Task: estimate the MACE-MPA-0 (machine-learned potential) result for RbB2NbO6 (space group No. 148) (remark: doubtful).
Answer: elastic constant C44 12.74 GPa, Poisson's ratio (Hill average) 0.251, longitudinal speed of sound in a polycrystal 5.436 km/s, transverse speed of sound in a polycrystal 3.136 km/s and elastic Debye temperature 430.5 K

Task: estimate the rigid-ion Morse (force field) result for calcium oxide (-3% uniaxial strain along [110]).
Answer: energy relative to the unstrained cell 5.512 meV/atom and uniaxial stress, positive in tension -4.326 GPa

Task: estimate the vdW-DF2 result for carbon diselenide (space group No. 205).
Answer: lowest optical phonon at the zone centre (negative if imaginary) 23.25 cm⁻¹

Task: estimate the rigid-ion Morse (force field) result for ZrGeO4 (space group Cmmm) (+1.6% biaxial strain in the (010) plane).
Answer: volume 11.4 Å³ per atom
When unstrained ZrGeO4 (I41/a) is measured, the volume is 10.41 Å³/atom (diffraction).

Task: estimate the HSE06 result for RuCuGa (space group No. 129).
Answer: volume 13.2 Å³ per atom

Task: estimate the optB86b-vdW+SOC result for MoCd4 (space group Im-3m).
Answer: theoretical band gap 0.00 eV

Q: What does r2SCAN give for HfZrSn (space group P4/nmm)?
A: The density of states within about 0.2 eV of the Fermi level is 0.696 states/eV per atom.

Q: What does r2SCAN give for GaAlPBi (space group No. 156)?
A: The density is 5.448 g/cm³, the mean distance to the nearest neighbour is 2.470 Å, the lattice constant a is 4.145 Å, the lattice constant c is 6.895 Å and the mean distance from the Bi site to its 4 nearest neighbours is 2.667 Å.

Task: estimate the r²SCAN+rVV10 result for dinickel boride (space group No. 12).
Answer: density of states within about 0.2 eV of the Fermi level 0.442 states/eV per atom

Q: What does r²SCAN+rVV10 give for tetragonal Fe2B (space group I4/mcm)?
A: The formation energy is -0.26 eV per atom.
In the lab, it shows a formation enthalpy of -71.2 kJ/mol (tetragonal).

Task: estimate the r2SCAN result for Li2MgGeSe3S (space group P1).
Answer: lattice constant a 5.841 Å, lattice constant b 5.883 Å, lattice constant c 6.829 Å, density 3.355 g/cm³ and mean distance to the nearest neighbour 2.366 Å

Q: What does HSE06 give for MgSc2C (space group No. 166) (on the lattice of MgSc2O) (remark: without LO-TO splitting)?
A: The highest zone-center phonon is 544 cm⁻¹.

Q: What does PBEsol give for HfZrCN (space group Pmn21)?
A: The phonon-limited resistivity at 300 K is 19.5 μΩ cm.

Q: What does PBEsol give for Sr4Au4As3P (space group No. 44) (-1.5% biaxial strain in the (001) plane)?
A: The energy relative to the unstrained cell is 2.710 meV/atom and the mean in-plane stress, positive in tension is -1.200 GPa.

Q: What does HSE12s give for CuSn2GaO4 (space group No. 12) (+2% uniaxial strain along [001]) (remark: without LO-TO splitting)?
A: The highest zone-center phonon is 663 cm⁻¹.

Q: What does rVV10 give for Ti2TaSn (space group No. 225)?
A: The volume is 18.0 Å³ per atom.

Q: What does OFR2 give for MoNiCu (space group No. 107)?
A: The density of states within about 0.2 eV of the Fermi level is 0.662 states/eV per atom and the mean Fermi velocity is 4.515 10⁵ m/s.

Task: estimate the r2SCAN result for MnP-type NiSi (space group Pnma) (+2% uniaxial strain along [100], other dimensions held).
Answer: theoretical band gap 0.00 eV
Measurements on unstrained NiSi (Pnma) find a band gap of 0 eV (a metal, no gap).

Task: estimate the PBEsol result for In5AlP4Sb2 (space group P3m1).
Answer: lowest optical phonon at the zone centre (negative if imaginary) 24.38 cm⁻¹

Task: estimate the HSE06 result for PdSnTe (space group No. 216).
Answer: bulk modulus 77 GPa

Q: What does r2SCAN give for Ru3As2P10 (space group P1)?
A: The electron effective mass is 0.45 electron masses.

Q: What does r2SCAN give for Sc6AlN7 (space group No. 71) (+0.8% biaxial strain in the (001) plane)?
A: The energy relative to the unstrained cell is 2.199 meV/atom and the mean in-plane stress, positive in tension is 3.959 GPa.

Task: estimate the MS2 result for SiGe (space group P-6m2).
Answer: volume 21.4 Å³ per atom

Task: estimate the r2SCAN result for CuAg2Pd (space group No. 139).
Answer: density 10.50 g/cm³, mean distance to the nearest neighbour 2.783 Å, lattice constant a 3.938 Å, lattice constant c 7.868 Å and mean distance from the Pd site to its 12 nearest neighbours 2.784 Å

Task: estimate the HSE06 result for GaAl5N6 (space group No. 156).
Answer: theoretical smallest direct gap 4.601 eV

Task: estimate the PBEsol result for BaTaO3 (space group No. 221).
Answer: volume 13.5 Å³ per atom

Q: What does PBEsol give for RbLiCaTe2 (space group No. 119)?
A: The hole mass (harmonic mean over directions) is 1.000 m_e, the shear modulus (Hill average) is 5.43 GPa, the Young's modulus (Hill average) is 14.55 GPa, the elastic constant C11 is 30.46 GPa and the elastic constant C12 is 9.05 GPa.

Q: What does MS0 give for TiRhIr2Al8 (space group P4/mmm)?
A: The density of states within about 0.4 eV of the Fermi level is 0.444 states/eV per atom.

Q: What does PET-OMAD-S (machine-learned potential) give for Pb3HgSeTe3 (space group No. 38)?
A: The shear modulus (Hill average) is 13.17 GPa, the Young's modulus (Hill average) is 33.77 GPa, the Poisson's ratio (Hill average) is 0.282, the longitudinal speed of sound in a polycrystal is 2.278 km/s, the transverse speed of sound in a polycrystal is 1.255 km/s and the elastic Debye temperature is 131.3 K.

Q: What does PBEsol give for TiV4W (space group F-43m) (+2% biaxial strain in the (001) plane)?
A: The lowest optical phonon at the zone centre (negative if imaginary) is 147.9 cm⁻¹.

Q: What does LMBJ give for NaMg2AlS4 (space group No. 121)?
A: The electron effective mass is 0.36 electron masses.

Q: What does GFN1-xTB (tight binding) give for rock-salt gallium nitride (+2% uniaxial strain along [001])?
A: The volume is 11.1 Å³ per atom.
Experimentally, unstrained GaN (P63mc) has a volume of 11.52 Å³/atom (diffraction).